DFT results

formula & symmetry & system & functional & remark & result & measured \\
\hline
TaYN$_2$O & Pmc2$_1$, no. 26 & neutral Y monovacancy, 40-atom host supercell & DD-RSH-CAM & doubtful & computed largest energy gap near the Fermi level 2.213 eV & undoped TaYN2O (alloy, Pnma): band gap 2.1 eV (diffuse reflectance) \\
ScInS3 & - & neutral S vacancy (next to 2 In and 1 Sc) in a sheet, 20-atom cell & HSE12 & - & computed largest energy gap near the Fermi level 2.332 eV; computed electronic gap between occupied and empty levels 2.332 eV & - \\
LuF$_3$ & Pm$\bar{3}$m, no. 221 & neutral F monovacancy, 32-atom host supercell & DD-r2SCANH & - & computed largest energy gap near the Fermi level 7.907 eV; computed electronic gap between occupied and empty levels 3.929 eV; total spin moment m$_s$ of the cell 1 μB & - \\
Y3Sc5N8 & P2/m & neutral Sc-on-Y antisite (site 3 of 3), 32-atom cell & HSEsol & - & computed largest energy gap near the Fermi level 0.855 eV; computed electronic gap between occupied and empty levels 0.855 eV & - \\
double perovskite Ca2FeOsO6 & P21/c & - & HSE & - & computed largest energy gap near the Fermi level 1.125 eV; computed electronic gap between occupied and empty levels 1.125 eV; largest local magnetic moment (spin contribution) 4.130 μB & band gap 1.2 eV \\
ZrTl$_2$F$_6$ & P$\bar{3}$m1, no. 164 & - & GGA-PBEsol & - & computed largest energy gap near the Fermi level 4.719 eV; computed electronic gap between occupied and empty levels 4.719 eV & - \\
MnHfF6 & Fm-3m & Nb substituting for Hf, 1 in 4 & r2SCAN50 & doubtful: the run may have ended in a false, metastable or unconverged electronic or spin state & computed largest energy gap near the Fermi level 4.243 eV; computed electronic gap between occupied and empty levels 0.000 eV & - \\
braggite Pt$_3$PdS$_4$ & - & neutral S monovacancy, 32-atom host supercell & PBE0 & - & computed largest energy gap near the Fermi level 1.333 eV; computed electronic gap between occupied and empty levels 1.333 eV & - \\
Cd$_3$Se$_2$Te & Imm2, no. 44 & S on the Se site, substituted fraction x = 1/10 & GGA-PBEsol & - & computed largest energy gap near the Fermi level 0.396 eV; computed electronic gap between occupied and empty levels 0.396 eV & - \\
stannite HgCu$_2$SiTe$_4$ & I$\bar{4}$2m, no. 121 & Ag on the Cu site, substituted fraction x = 1/8 & r2SCAN0 & - & computed largest energy gap near the Fermi level 1.549 eV; computed electronic gap between occupied and empty levels 1.549 eV & - \\
TlSbP$_2$S$_6$ & P2$_1$, no. 4 & - & HSE & - & computed largest energy gap near the Fermi level 2.873 eV; computed electronic gap between occupied and empty levels 2.873 eV & band gap 2.34 eV (powder, diffuse reflectance) \\
CuPbAsS3 & Pmn21 & neutral As vacancy (site 2 of 2), 24-atom cell & HSE & doubtful: the moment doesn't fit the electron count, so bands are partly filled on this k-mesh & computed largest energy gap near the Fermi level 1.227 eV; computed electronic gap between occupied and empty levels 0.000 eV; total spin moment m$_s$ of the cell 1.999 μB; largest local magnetic moment (spin contribution) 0.375 μB & undoped CuPbAsS3 (Pmn21): band gap 1.33 eV (295 K) \\